DFT results

LDA+U run on ordered Na0.5Li0.5FeF3 (Amm2), ferromagnetic order finished: maximum site-projected spin moment = 3.449 μ_B
PBE+D3(BJ) run on V2SSe2 (P-3m1), at 2 GPa finished: maximum site-projected spin moment = 1.748 μ_B
PBEsol run on VFeP2S6 (C2) finished: maximum site-projected spin moment = 2.957 μ_B
PBE run on CrFeO3 (R-3), +2.4% [0001] uniaxial strain finished: maximum site-projected spin moment = 3.757 μ_B, E_strain = 3.189 meV per atom, applied uniaxial stress (σ > 0 for tension) = 4.381 GPa
r2SCAN run on ordered Cs0.5Na3.5MnO3 (C2/m) finished: maximum site-projected spin moment = 4.280 μ_B
HSE06 run on EuRu4P12 (Im-3) finished: maximum site-projected spin moment = 6.671 μ_B
r2SCAN run on CoSb2O6 (P42/mnm) finished: maximum site-projected spin moment = 2.710 μ_B [measured: ordered moment 3.3 μB (for Co, give or take 0.2, extrapolated to 0 K, by neutron diffraction)]
PBE run on CaCoTlIn3 (Pmma) finished: maximum site-projected spin moment = 0.000 μ_B
PBE+U run on VReO3F2 (Cmcm) finished: maximum site-projected spin moment = 2.520 μ_B
PBE+D3(BJ) run on Mo3ReS5Se3 (P3m1), +1.6% biaxial strain in the (0001) plane, other dimensions held finished: maximum site-projected spin moment = 0.394 μ_B, E_strain = 5.509 meV per atom, avg. in-plane stress (+ = tension) = 3.262 GPa
PBE run on FeAlN2O8 (C2) finished: maximum site-projected spin moment = 3.597 μ_B
r2SCAN run on YAgCr3O8 (P3m1) finished: maximum site-projected spin moment = 2.390 μ_B
LDA run on westerveldite (FeAs), biaxial ε_∥ = +2.4%, (010) plane (remark: doubtful: the smearing may have much effect on the result) finished: maximum site-projected spin moment = 0.999 μ_B [measured: unstrained FeAs (MnP type, Pnma): ordered moment 0.5 μB (for Fe, double helix magnetic order)]
LAK run on VCuBr2F (P2/m) finished: maximum site-projected spin moment = 2.664 μ_B
r2SCAN run on CsFeMo2O8 (P-3m1) finished: maximum site-projected spin moment = 4.150 μ_B
r2SCAN run on Li2Fe2TeO6 (C2/m) finished: maximum site-projected spin moment = 3.680 μ_B
PBE run on MnI2, two-dimensional structure (remark: not the ground state) finished: maximum site-projected spin moment = 4.377 μ_B, in-plane ⟨Y_2D⟩ = 28.59 N/m
PBE+U run on NaAgVF6 (P1) finished: maximum site-projected spin moment = 1.010 μ_B
PBE+SOC run on CdMnTe2 (P4/mmm) (remark: not the ground state) finished: maximum site-projected spin moment = 4.336 μ_B
PBE run on LuNi4Cu5Zn2 (P4/mbm) finished: maximum site-projected spin moment = 0.000 μ_B
r2SCAN+rVV10 run on VWN2Se2 (P4/mmm) finished: maximum site-projected spin moment = 1.474 μ_B
PBEsol0 run on TaTiV2O8 (Cm), biaxial ε_∥ = -2%, (001) plane finished: maximum site-projected spin moment = 1.366 μ_B
PBEsol run on La2CoSnO6 (P4/mmm) (remark: doubtful) finished: maximum site-projected spin moment = 0.563 μ_B
PBE run on CdCo5O6 (P3m1), at a pressure of 8 GPa finished: maximum site-projected spin moment = 2.475 μ_B